- Zr3Sc2N6 in No. 12, (10-1) slab: r2SCAN ionization energy 4.26 eV
- RhGaCu2O4 in No. 164: r2SCAN+U volume 11.3 Å³/atom
- CsMg3GeBi in No. 129: HSE06 formation energy -0.42 eV/atom
- tin(IV) pyrophosphate (SnP2O7) in No. 14: HSE06 formation energy -2.15 eV/atom
- Gd6WO12 in R-3: HSE06 calculated least direct gap 4.46 eV, calculated band gap with spin-orbit coupling 4.27 eV
- BiBaRb in No. 129: r2SCAN formation energy -0.84 eV/atom
- NiLiF3 in No. 167: r2SCAN net magnetic moment 0.00 μB/atom
- NiY3LaTe4 in No. 160: r2SCAN net magnetic moment 0.00 μB/atom
- SnGa4O8 in No. 12, temperature: 300: HSE06 lattice thermal conductivity in its best direction at 300 K by the Boltzmann equation in HSE06 19.39 W/(m K), mean lattice thermal conductivity with one isotope of each element at 300 K by the Boltzmann equation in HSE06 13.27 W/(m K), share of the heat-carrying phonons' scattering that is by four-phonon collisions at 300 K by the Boltzmann equation in HSE06 5.6 %, free path beyond which half of the heat is carried at 300 K by the Boltzmann equation in HSE06 51.4 nm, lattice thermal conductivity along a at 300 K by the Boltzmann equation in HSE06 8.41 W/(m K), lattice thermal conductivity along b at 300 K by the Boltzmann equation in HSE06 19.39 W/(m K)
- Re4Pt3 in P-3m1: r2SCAN net magnetic moment 0.00 μB/atom
- BePt5Rh2TiSi in No. 107, (116) slab: r2SCAN surface energy 2.08 J/m2
- V2ZnMg2O8 in No. 82, temperature: 200: HSE06 lattice thermal conductivity in its best direction at 200 K by the Boltzmann equation in HSE06 1.59 W/(m K), mean lattice thermal conductivity with one isotope of each element at 200 K by the Boltzmann equation in HSE06 1.37 W/(m K), share of the heat-carrying phonons' scattering that is by four-phonon collisions at 200 K by the Boltzmann equation in HSE06 14.3 %, free path beyond which half of the heat is carried at 200 K by the Boltzmann equation in HSE06 5.8 nm, lattice thermal conductivity along a at 200 K by the Boltzmann equation in HSE06 1.59 W/(m K), lattice thermal conductivity along b at 200 K by the Boltzmann equation in HSE06 1.59 W/(m K)
- ScTa3S6 in R32: r2SCAN, from the elastic constants longitudinal sound speed of a polycrystal 5.00 km/s, shear sound speed of a polycrystal 2.74 km/s, Debye temperature from the elastic constants 333 K
- magnesium tungstate (MgWO4) in No. 12: r2SCAN+U (remark: without LO-TO splitting) highest zone-center phonon frequency 1019 cm-1; vs expt.: MgWO4 (P2/c): highest zone-centre phonon = 917 cm⁻¹ (Raman spectroscopy)
- RbTiO10N3 in No. 4: r2SCAN+rVV10 static dielectric constant 6.2
- BaRb5CsSi8O20 in No. 7: r2SCAN bulk modulus 39 GPa
- hafnium tungstate (HfW2O8) in No. 15: HSE06 calculated band gap 4.79 eV
- hafnium disilicide (HfSi2) in No. 70, spin-orbit: if heavy: the Boltzmann equation for a metal (r2SCAN, scaled by Ziman's formula, with PBEsol's spin-orbit correction) phonon-limited resistivity at 77 K by Ziman's formula in r2SCAN, with any correction for spin-orbit coupling 1.25 μΩ cm
- hafnium oxide (HfO2) in No. 87: PBE0 (remark: without LO-TO splitting) highest zone-center phonon frequency 815 cm-1; vs expt.: HfO2 (monoclinic, P21/c): highest zone-centre phonon = 774 cm⁻¹ (highest Raman-active mode, Raman spectroscopy)
- In10CdCo5 in No. 10: r2SCAN (remark: the magnetic order is undecided) magnetisation 0.12 T, size of the spin polarisation at Fermi level 48 %, lead of parallel spins over the best other order 2 meV per magnetic atom
- Na3C4S in No. 156: r2SCAN+rVV10 density 1.60 g/cm³, energy above competing phases 62 meV/atom, cohesive energy 5.08 eV/atom, states at Fermi level 0.13 per eV per atom
- ClF in I4mm, (101) surface: r2SCAN+rVV10 (remark: perhaps lowered by a distortion) surface energy 0.15 J/m2
- Nd3N2S in P-3m1: r2SCAN formation energy -1.86 eV/atom
- zirconium oxysulfide (ZrOS) in No. 62: HSE06 volume 14.6 Å³/atom; vs expt.: ZrOS (P213): volume = 15.40 Å³/atom (diffraction)
- Ga4Zn9Te11 in No. 6: r2SCAN+rVV10 with independent particles and HSE06's gap spread of the onset of absorption between polarisations 1.09 eV, electronic permittivity by independent particles 8.98, limiting solar efficiency of a film 500 nm thick 19.1 %, absorption coefficient at 589 nm 3.83 per μm
- AlCdHgCuTe4 in No. 82: r2SCAN+rVV10 bulk modulus 50 GPa
- titanium dioxide (TiO2) in No. 60, gap: HSE06, wavelength: 405, thickness: 500: r2SCAN with independent particles and HSE06's gap, where absorption reaches 1 per μm photon energy at which absorption reaches 1 per μm 4.08 eV
- AgYS2 in No. 164: r2SCAN+rVV10 formation energy -1.53 eV/atom
- OsCu5AgBe3 in P4mm: LDA calculated band gap 0.00 eV
- ordered Ba0.5Ca0.5Sn3 in No. 123: LDA volume 26.6 Å³/atom
- Zn2CoDy in No. 166: r2SCAN density 8.62 g/cm³, energy above competing phases 206 meV/atom
- GaFe3Mn in No. 11, (10-3) slab: r2SCAN surface energy 1.90 J/m2